- stannite-type copper cadmium tin sulphide: r2SCANh calculated lowest direct band-gap energy E_dir 1.045 eV [measured: band gap = 1.38 eV]
- BaTa2Se2S4 (space group No. 8), at 1 GPa: HSE06 calculated lowest direct band-gap energy E_dir 1.812 eV, direction-averaged hole mass mh (harmonic mean) 0.499 mₑ
- NaAg2AlCl6 (space group No. 146), +2.4% biaxial strain in the (10-10) plane: HSE06 calculated lowest direct band-gap energy E_dir 4.255 eV
- Au2MgSiS3Se (space group No. 8): HSE06 calculated lowest direct band-gap energy E_dir 2.437 eV, median energy of optical transitions 6.405 eV
- CBrN (space group No. 59): HSE06+D3 calculated lowest direct band-gap energy E_dir 6.520 eV
- Ag4CdHgSn2S4Se4 (space group No. 1): HSE06 calculated lowest direct band-gap energy E_dir 0.891 eV
- HfSn2Se6 (space group No. 148), -2% biaxial strain in the (0001) plane: HSE06+D3 calculated lowest direct band-gap energy E_dir 1.396 eV, total energy per atom referenced to zero strain 8.912 meV/atom, mean in-plane stress σ∥ (positive = tensile) -2.695 GPa
- MgLa2TiO6 (space group R-3): GW (G0W0@HSE06) calculated lowest direct band-gap energy E_dir 5.828 eV
- Sc2TaVO8 (space group Amm2): DD-RSH-CAM calculated lowest direct band-gap energy E_dir 6.441 eV
- elemental chlorine (Cl) (space group No. 64), at 1.5 GPa: r2SCAN+D3(BJ) calculated lowest direct band-gap energy E_dir 2.676 eV
- GaAl7As8 (space group Pmm2): HSE06 calculated lowest direct band-gap energy E_dir 2.099 eV, direction-averaged hole mass mh (harmonic mean) 0.240 mₑ
- AgCdHgBSe4 (space group No. 82), +3% uniaxial strain along [100]: GW (G0W0@r2SCAN) calculated lowest direct band-gap energy E_dir 0.670 eV